molybdenum diarsenide (space group #12), (010) surface plane, film 9.8 angstroms in thickness by DFT (r2SCAN) -> work function 4.69 eV
Ba2F2BrI (space group #99), neutral barium-site vacancy (site 1 of 2), supercell of 24 atoms by DFT-PBEsol -> net magnetic moment of the simulation cell (spin only) 2 Bohr magnetons, largest on-site spin moment 0.949 Bohr magnetons
L12 Pb3U by DFT (r2SCAN) (remark: not the ground state) -> DOS near EF (about ±0.2 eV) 2.058 states/eV per atom, avg. Fermi velocity vF 1.629 10⁵ m/s, spin polarisation in the vicinity of the Fermi level 69.92 %, largest on-site spin moment 2.618 Bohr magnetons; vs observed: ordered moment 1.7 μB (polycrystal, for U, 4.2 K, powder neutron diffraction)
Al6RhIr3 (space group #156), neutral aluminum-site vacancy (site 1 of 6), 30-atom cell, chemical potentials of the pure elements by SevenNet-0 (machine-learned potential) -> energy of formation 2.61 eV
Sn2PbTe3 (space group #71), (100) surface plane, film 11.2 angstroms in thickness by hybrid DFT (HSE06) (remark: doubtful: it includes the strain energy of another functional's geometry) -> surface energy γ 0.35 J/m^2
PtCo2Fe (space group #119) by PET-OMat-S (machine-learned potential) -> Voigt–Reuss–Hill shear modulus 79.67 GPa, Young's modulus (Voigt–Reuss–Hill average) 201.9 GPa, elastic stiffness coefficient c11 193.7 GPa, elastic stiffness coefficient c12 114.9 GPa, elastic stiffness coefficient c13 113.1 GPa, elastic stiffness coefficient c33 235.9 GPa
RuTaLiSi (space group #216), neutral silicon-site vacancy, supercell of 32 atoms by DFT (r2SCAN) -> average outward displacement of the defect's nearest neighbors 0.008 Å, displacement d_max of the most displaced host atom 0.052 Å
Pt3IrSb8 (space group #148) by hybrid DFT (HSE06) (remark: doubtful) -> DOS near EF (about ±0.4 eV) 0.341 states/eV per atom
Rb3Mn2Br7 (space group I4/mmm), (100) surface, 7.9 Å film by hybrid DFT (HSE06) (remark: not the ground state) -> surface energy γ 0.14 J/m^2
SnOsNbLi (space group #216), aluminum-on-tin substitution, 25% Al doping by DFT (r2SCAN) -> unit-cell edge length a 6.288 Å, average distance from the impurity site to the 8 nearest atoms 2.663 Å, atomic volume change ΔΩ/Ω0 -1.992 %
NiTiGeSi (space group #31), (100) surface plane, film 7.7 angstroms in thickness by DFT (LDA) (remark: doubtful: it includes the strain energy of another functional's geometry) -> surface energy γ 1.56 J/m^2
SbPbF7 (space group P-1), In substituting for Pb, 1 in 4 by r2SCAN+rVV10 -> substitution energy E_sub 1.55 eV
Mo4Zr (space group #87), (100) surface plane, film 7.2 angstroms in thickness by r2SCAN+rVV10 -> work function 4.43 eV
Ge4C (space group #12) by DFT (r2SCAN) -> lowest optical-branch frequency at the BZ center (negative for an imaginary mode) 74.66 cm^-1
Ni5Fe4, (100)-oriented film, ≈11-Å-thick layer, film plane {110} in the underlying cubic frame, outermost Fe exchanged for Ru by DFT-PBEsol -> DOS near EF (about ±0.2 eV) 1.263 states/eV per atom, spin polarisation in the vicinity of the Fermi level -34.85 %, largest on-site spin moment 2.732 Bohr magnetons
AuCu3-type Sn3U, (111) surface plane, film 5.2 angstroms in thickness by DFT-PBEsol (remark: not the ground state) -> work function 4.09 eV
Ni4Pt5, (001)-oriented film, ≈8-Å-thick layer, film plane {210} in the underlying cubic frame, outermost Ni exchanged for Cu by DFT-PBEsol -> work function 5.00 eV
AgPtZrMg (space group #216), hafnium-on-zirconium substitution, 1 out of 8 by hybrid DFT (HSE06) (remark: doubtful: it includes the strain energy of another functional's geometry) -> substitution energy E_sub 0.07 eV
Nb3Sr2KO9 (space group #164) by PBEsol+DMFT -> maximum long-time d-shell magnetic moment in the paramagnetic phase 0.144 Bohr magnetons, largest instantaneous d-shell moment m_inst 1.444 Bohr magnetons
ilmenite-type calcium metastannate by hybrid DFT (HSE06) -> mean atomic volume 13.4 A^3/atom; vs observed: volume 13.29 Å³/atom (diffraction)
CdNa4As2 (space group #166), (11-20) surface plane, film 7.7 angstroms in thickness by HISS (remark: doubtful: it includes the strain energy of another functional's geometry) -> surface energy γ 0.39 J/m^2
MgCo3Al2 (space group P4/mmm) by PBEsol+DMFT -> maximum long-time d-shell magnetic moment in the paramagnetic phase 0.108 Bohr magnetons, largest instantaneous d-shell moment m_inst 1.322 Bohr magnetons, quasi-particle mass in units of the bare band mass 1.425
MnPO4 (space group Pnma), Ti substituting for Mn, 25% Ti by PBE0 (remark: not the ground state; doubtful) -> computed widest band gap in the vicinity of the Fermi level 1.395 eV
ordered In0.25Ga0.75Se0.75S0.25 (space group #6) by DFT (LDA) -> conduction-band effective mass 0.12 m_e